{"compound": "GeLi", "space_group": "I4_1/amd", "method": "PBEsol", "mean atomic volume [Å3/atom]": 15.4, "expt.": "GeLi (I41/a): volume = 17.23 Å³/atom (293 K, diffraction)"}
{"compound": "GeN4Si2", "space_group": "Pm", "method": "PET-OMat-S+D3(BJ) (machine-learned potential)", "mean atomic volume [Å3/atom]": 11.1}
{"compound": "AgLiO6Ta2", "space_group": "R32", "method": "PBE", "mean atomic volume [Å3/atom]": 11.7}
{"compound": "GeNiRuSi", "space_group": "Pm", "method": "SevenNet-l3i5 (machine-learned potential)", "mean atomic volume [Å3/atom]": 13.7}
{"compound": "PbSiSn2", "space_group": "R3m", "method": "r2SCAN", "mean atomic volume [Å3/atom]": 32.7}
{"compound": "Si6Ti6VW3", "space_group": "P312", "method": "PET-MAD-S 1.6 (machine-learned potential)", "mean atomic volume [Å3/atom]": 14.9}
{"compound": "AgAl4Ni3", "space_group": "R-3m", "method": "PBE", "mean atomic volume [Å3/atom]": 13.6}
{"compound": "Hf2S6Zr", "space_group": "R-3", "method": "LDA", "mean atomic volume [Å3/atom]": 20.7}
{"compound": "AlGaInO6Sc", "space_group": "R3", "method": "SevenNet-l3i5 (machine-learned potential)", "mean atomic volume [Å3/atom]": 10.9}
{"compound": "FeMnSe2", "space_group": "P-4m2", "method": "rev-vdW-DF2", "mean atomic volume [Å3/atom]": 18.1}
{"compound": "AuPdSn8", "space_group": "C222", "method": "PBE", "mean atomic volume [Å3/atom]": 25.7}
{"compound": "CuGeN4Sc2", "space_group": "P-6m2", "method": "PET-OMAD-S (machine-learned potential)", "mean atomic volume [Å3/atom]": 12.0}
{"compound": "Co3Ag", "space_group": "Pm-3m", "method": "MACE-MPA-0 (machine-learned potential)", "mean atomic volume [Å3/atom]": 12.6}
{"compound": "Li", "space_group": "R-3m", "method": "PET-MAD-S 1.6 (machine-learned potential)", "mean atomic volume [Å3/atom]": 21.4, "expt.": "Li (Im-3m): volume = 21.61 Å³/atom (293 K, diffraction)"}
{"compound": "MoSi4Ti", "space_group": "F222", "method": "PBEsol", "mean atomic volume [Å3/atom]": 13.5}
{"compound": "half-Heusler BiLaPt", "method": "PBE", "mean atomic volume [Å3/atom]": 28.6}
{"compound": "ScNbN2Br2", "space_group": "Pmm2", "method": "MACE-MPA-0+D3(BJ) (machine-learned potential)", "mean atomic volume [Å3/atom]": 19.7}
{"compound": "CsCl-type AgLi", "space_group": "Pm-3m", "method": "PET-MAD-S 1.6 (machine-learned potential)", "mean atomic volume [Å3/atom]": 15.6, "expt.": "volume = 15.90 Å³/atom (diffraction)"}
{"compound": "O6Sr2TiZr", "space_group": "I4/m", "method": "MACE-MPA-0 (machine-learned potential)", "mean atomic volume [Å3/atom]": 13.3}
{"compound": "ScTa2NbRe2", "space_group": "Cm", "method": "PBE", "mean atomic volume [Å3/atom]": 18.2}
{"compound": "HfLa4O14Zr3", "space_group": "R-3m", "method": "MACE-MPA-0 (machine-learned potential)", "mean atomic volume [Å3/atom]": 14.6}
{"compound": "3C-CSi", "space_group": "F-43m", "method": "PET-MAD-S 1.6 (machine-learned potential)", "mean atomic volume [Å3/atom]": 10.3, "expt.": "volume = 10.35 Å³/atom (diffraction)"}
{"compound": "MoNi6Si6", "space_group": "P6/mmm", "method": "MACE-MPA-0 (machine-learned potential)", "mean atomic volume [Å3/atom]": 11.7}
{"compound": "Al2Ga2GeO10Si", "space_group": "P1", "method": "MACE-MPA-0 (machine-learned potential)", "mean atomic volume [Å3/atom]": 12.0}